Simulation summary

- A15 V3Pb (space group Pm-3n), +0.8% uniaxial strain along [111]: SevenNet-0 (machine-learned potential) mean atomic volume 15.9 Å^3/atom [lab value: unstrained V3Pb (Pm-3n): volume 15.04 Å³/atom (diffraction)]
- PdAg2Cu3Sn2 (space group Pm, #6), under uniaxial strain of -2.4% in the [100] direction, other dimensions fixed: PBE DOS near E_F (about ±0.2 eV) 0.318 states/eV per atom, σ (uniaxial, tension positive) -3.388 GPa